Computed values

[OFR2] AlB2-type hafnium diboride: volume = 9.8 Å³ per atom [measured: volume 9.90 Å³/atom (diffraction)]
[PET-OMat-S (machine-learned potential)] orthorhombic Ni₄LaGe (#65): shear modulus (Hill average) = 49.03 GPa, Young's modulus (Hill average) = 130.5 GPa, Poisson's ratio (Hill average) = 0.330, longitudinal speed of sound in a polycrystal = 4.817 km/s, transverse speed of sound in a polycrystal = 2.424 km/s, elastic Debye temperature = 329.6 K
[DFT (PBEsol)] cubic InAgPtMg (#216): elastic constant C44 = 66.16 GPa, Drude plasma energy (mean over directions) = 7.757 eV, resistivity times mean free path, ρλ (mean over directions) = 9.567 10⁻¹⁶ Ω m², Poisson's ratio (Hill average) = 0.379
[WC] tetragonal La₂CaGeN (#123): density of states within about 0.2 eV of the Fermi level = 0.475 states/eV per atom